DFT results

crystal & symmetry & case & experiment & method & remark & highest-frequency Γ mode without LO–TO splitting [1/cm] \\
\hline
zinc telluride & P3m1 & - & ZnTe (zinc blende, F-43m): highest zone-centre phonon = 177 cm⁻¹ (single crystal, 300 K, off-resonance Raman) & Stillinger-Weber (force field) & without LO-TO splitting & 280 \\
yttrium orthoniobate & I4_1/amd & applied [100]–[001] shear of +4.5% & unstrained YNbO4 (M fergusonite (monoclinic), C2/c): highest zone-centre phonon = 815 cm⁻¹ (powder, Raman-active modes only, Raman spectroscopy) & r2SCAN & without LO-TO splitting & 910 \\
Zr2CTe & P6_3/mmc & - & - & PBEsol & without LO-TO splitting & 532 \\
Cs2BaCaZnSe4 & Cm & +3% biaxial strain in the (010) plane, other dimensions held & - & r2SCAN & without LO-TO splitting & 251 \\
magnesium hafnium nitride (MgHfN2) & I4_1/amd & - & - & PBEsol & without LO-TO splitting & 559 \\
MgNbPt2 intermetallic & P4/mmm & - & - & HSE06 & without LO-TO splitting & 300 \\
cesium barium mercury antimonide (CsBaHgSb) & F-43m & - & - & r2SCAN & without LO-TO splitting & 89 \\
InAl3P2As2 & P-4m2 & - & - & PBEsol & without LO-TO splitting & 417 \\
tetradymite-type Sb2SeTe2 & R-3m & applied [1-100]–[0001] shear of +2.25% & unstrained Sb2SeTe2 (rhombohedral tetradymite-type, R-3m): highest zone-centre phonon = 168 cm⁻¹ (300 K, polarised micro-Raman) & r2SCAN+D3(BJ) & without LO-TO splitting & 185 \\
lanthanum oxide bromide & P4/nmm & external pressure of 0.5 GPa & - & LDA+SOC & without LO-TO splitting & 453 \\
Ni3Pb intermetallic & Pm-3m & - & - & HISS & without LO-TO splitting & 235 \\
aluminum orthovanadate & F-43m & - & - & HSE06 & without LO-TO splitting & 1079 \\